First-principles data

Formula & Space group & System & Method & Remark & Result & lab value \\
\hline
Eu2Pt2SiP & P-6m2 & - & GGA-PBE & - & density 9.72 g/cm³; energy above competing phases 36 meV/atom; cohesive energy 4.93 eV/atom; states at Fermi level 0.99 per eV per atom & - \\
Cl1 Sb2 Se1 & R-3m & - & HSE06 hybrid DFT & - & computed band gap 0.0 eV & - \\
CdPt(BO3)2 & R-3 & gap: HSE06, wavelength: 589, thickness: 500 & an independent-particle absorption spectrum (r2SCAN+rVV10, shifted to HSE06's gap) & - & computed height of the onset of absorption above the band gap 0.07 eV; spread of the onset of absorption between polarisations 0.05 eV; absorption coefficient at 589 nm 0.00 per μm; limiting solar efficiency of a film 500 nm thick 0.0 %; Abbe number 22.1 & - \\
disilver selenide (Ag2Se) & R-3 & - & HSE06 hybrid DFT & - & computed band gap 1.0 eV & Ag2Se (P212121): band gap = 0.2 eV (polycrystal) \\
LuHBr2 & R3m & - & r2SCAN+rVV10 & - & formation energy -1.7 eV per atom & - \\
Be2 Cd1 Te4 Zn1 & I-42m & - & r2SCAN with spin-orbit coupling & - & spin splitting at the valence edge in r2SCAN 0.000 meV; Rashba coefficient of the valence edge in r2SCAN 0.04 eV Å; spin splitting at the conduction edge in r2SCAN 3 meV; Rashba coefficient of the conduction edge in r2SCAN 0.18 eV Å; share of the conduction edge's spins on one axis in r2SCAN 50 % & - \\
Y2Ti2O5S2 & I4/mmm & - & HSE06 with spin-orbit coupling & - & excess of the least direct gap over the band gap by HSE06 with spin-orbit coupling 0.00 eV; narrowing of HSE06's band gap by spin-orbit coupling 0.05 eV & - \\
La3FeO5 & C2/m & - & r2SCAN+U & the magnetic order is undecided & largest atomic moment 2.74 μB; magnetisation 0.00 T; size of the spin polarisation at Fermi level 0.0 %; lead of parallel spins over the best other order 0.0 meV per magnetic atom & - \\
Co1 F4 Mn1 & Cmmm & - & HSE06 hybrid DFT & - & volume 13 Å³ per atom & - \\
Co3IrO6 & R3 & - & HSE06 hybrid DFT & - & band gap by HSE06 0.82 eV & - \\
Br1 Ir1 Te2 & Cmcm & - & HSE06 hybrid DFT & - & computed least direct gap 1.36 eV & - \\
H1 Li1 Ni1 O5 S1 & P-1 & - & r2SCAN+U & - & net magnetic moment 0.0 μB per atom & - \\
NiMnF4 & Cmmm & - & GGA-PBE & - & volume 12 Å³ per atom & - \\
Al1 Li4 O6 Sb1 & C2 & - & HSE06 hybrid DFT & - & computed least direct gap 6.20 eV & - \\
Bi2 Se6 Sn1 Tl2 & P-31m & - & r2SCAN meta-GGA & - & formation energy -0.4 eV per atom & - \\
As2 Cr1 O7 & C2/c & - & r2SCAN+U & the magnetic order is undecided & largest atomic moment 1.73 μB; magnetisation 0.18 T; lead of parallel spins over the best other order 0.0 meV per magnetic atom & - \\